When a substitutional tin impurity at the phosphorus site (SnP) (site 2 of 2) in Al7 As3 P4 (C2) (1 of 8 replaced) is calculated with DFT-PBEsol (remark: doubtful: it relaxed to a cell whose proportions differ from the given one's by over 8%), the energy of substitution is 2.70 eV.

We ran HISS on a substitutional indium impurity at the bismuth site (InBi) in Bi1 O2 Y2 (I4/mmm) (doped with 20% indium) and found that its DOS within ~0.4 eV of E$_{F}$ is 0.126 states/eV per atom.

When a (010) slab of Ga1 Te5 Y6 (C2/m) (12.8 Å thick film) is calculated with hybrid DFT (HSE06), the DOS within ~0.2 eV of E$_{F}$ is 0.519 states/eV per atom.

When a substitutional zinc impurity at the vanadium site (Zn$_{\mathrm{V}}$) in tetragonal LaVO$_{4}$ (I4$_{1}$/amd) (1 of 6 replaced) is calculated with WC, the net magnetic moment of the simulation cell (spin only) is 3 Bohr magnetons and the largest on-site spin moment is 0.606 Bohr magnetons.

When a neutral vacant strontium site (VSr) (5-fold site) in F1 O3 Sc1 Sr2 (P4/nmm) (28-atom host supercell, chemical potentials taken from the elemental phases) is calculated with DFT-PBEsol, the formation enthalpy is 8.49 eV.

When a substitutional tellurium impurity at the selenium site (TeSe) in Cu1 Sc2 Se1 (P2$_{1}$/m) (1 of 8 replaced) is calculated with SevenNet-0 (machine-learned potential), the energy of substitution is 1.01 eV.

We ran r2SCAN+D3(BJ) on Mo1 S4 Ta1 (Amm2) and found that its theoretical E$_{gap}$ is 0.00 eV.

When AgSn2Sb (R-3m) is calculated with DFT-PBEsol, the ΔH$_{f}$ is 0.04 eV per atom.

In the lab, bulk In0.75Ga0.25As (alloy, F-43m) shows a band gap of 0.57 eV (12 K, band-to-band photoluminescence peak). We ran HISS+SOC on a (11$\bar{2}$0) slab of As4 Ga1 In3 (P3m1) (6.3 Å thick film) and found that its theoretical E$_{gap}$ is 1.68 eV.

We ran DFT-PBEsol on Cu4 Mo1 (I4/mmm) and found that its DOS within ~0.2 eV of E$_{F}$ is 0.414 states/eV per atom.

We ran DFT-PBEsol on Ag2 Co2 Cu3 (C2/m) and found that its magnetization M is 0.46 Bohr magnetons per atom.

We ran rev-vdW-DF2 on a nanosheet of Janus SnSSe (layer number N = 1) (remark: doubtful) and found that its ionisation energy is 6.49 eV.